[r2SCAN+D3] L12 ScPt3 in Pm-3m: net moment = 0.0 μB/atom
[LAK] bcc V: isotropic shear modulus = 61.0 GPa, isotropic Young's modulus = 159 GPa, isotropic Poisson's ratio = 0.303, elastic constant C11 = 215 GPa, elastic constant C12 = 94.5 GPa, elastic constant C13 = 94.5 GPa; vs experimental value: shear modulus = 46.7 GPa (A2), Young's modulus = 131 GPa (bcc, average modulus), Poisson's ratio = 0.365 (isotropic mean value), C11 = 228 GPa (single crystal), C12 = 119 GPa (single crystal, 300 K)
[HSE06+D3] orthorhombic V2NaO5 in Pmmn: spin moment of V = 0.39 μB
[revPBE+D3] alpha-AuTi: lattice constant a = 3.277 Å, lattice constant c = 5.996 Å; vs experimental value: a = 3.335, c = 6.028 Å
[revPBE+D3] cubic Nb4GaS8 in F-43m: energy of formation = -1.1 eV/atom
[DFT-LDA] defect chalcopyrite Ga2HgS4: lattice constant a = 5.429 Å, lattice constant c = 10.145 Å; vs experimental value: a = 5.507, c = 10.23 Å (defect chalcopyrite, 298 K)
[vdW-DF3-opt2] hexagonal Co3Nb in P6_3mc: spin moment of Nb = 0.19 μB, spin moment of Co = 1.35 μB
[PBE0] Bi2MnTe4 in R-3m: volume = 33 Å³/atom; vs experimental value: volume = 31.69 Å³/atom (diffraction)
[r2SCAN+D3] BaGa2Ge2O8 in P21/c: volume = 16 Å³/atom; vs experimental value: volume = 15.61 Å³/atom (diffraction)
[G0W0 from r2SCAN, plus r2SCAN's shift by spin-orbit coupling] LiGaSe2 in Pna21, on the r2SCAN structure: theoretical band gap = 3.7 eV; vs experimental value: band gap = 3.57 eV
[rVV10] delafossite InCuO2: volume = 14 Å³/atom; vs experimental value: volume = 13.60 Å³/atom (diffraction)
[rVV10] EuCd2P2 in P-3m1: net moment = 1.4 μB/atom; vs experimental value: saturation moment per atom = 1.38 μB (trigonal CaAl2Si2-type, 1.8 K, magnetometry)
[B3LYP] bowieite (Rh2S3): theoretical band gap = 1.5 eV; vs experimental value: band gap = 0.8 eV (300 K, thermal activation)
[vdW-DF3-opt2] orthorhombic perovskite ScTbO3: volume = 12 Å³/atom; vs experimental value: volume = 12.39 Å³/atom (diffraction)
[HSE06 hybrid DFT] B2 YMg in Pm-3m: lattice constant a = 3.815 Å; vs experimental value: a = 3.796 Å (experiment quoted from Pearson's Handbook)
[optB86b-vdW] rhodochrosite (MnCO3) in R-3c: spin moment of Mn = 4.16 μB; vs experimental value: ordered moment = 5 μB (calcite, for Mn)
[revPBE+D3] rhombohedral Fe2LuO4 in R-3m (remark: D3 may have made this false): energy of formation = -1.9 eV/atom
[r2SCAN+D4] monoclinic NiNaO2: bulk modulus = 133 GPa; vs experimental value: bulk modulus = 119.6 GPa (monoclinic Jahn-Teller distorted layered, 290 K, high-pressure neutron powder diffraction)
[B3LYP] monoclinic MgSrF4 in P2_1: lattice constant a = 7.623 Å, lattice constant b = 17.013 Å, lattice constant c = 7.863 Å, cell angle β = 104.87 degrees
[r2SCAN+D3] CsIO3 in R3m: theoretical least direct gap = 3.41 eV; vs experimental value: band gap = 4.2 eV (powder)
[BEEF-vdW] monoclinic LiN3 in C2/m: energy of formation = -0.1 eV/atom; vs experimental value: formation enthalpy = 10.8 kJ/mol (298 K)
[DFT (PBEsol)] baryte (BaSO4): elastic constant C33 = 107 GPa, elastic constant C44 = 2.0 GPa, elastic constant C66 = 21.0 GPa
[HSE06 hybrid DFT] rhombohedral In2Zn2S5 in R3m, using the r2SCAN-rVV10 relaxed structure: theoretical band gap = 0.9 eV; vs experimental value: band gap = 2.65 eV (IIIa, 77 K, direct, E perpendicular to c, reflection)
[DFT-LDA] chalcopyrite ZnGeP2 in I-42d: lattice constant a = 5.373 Å, lattice constant c = 10.626 Å; vs experimental value: a = 5.465 Å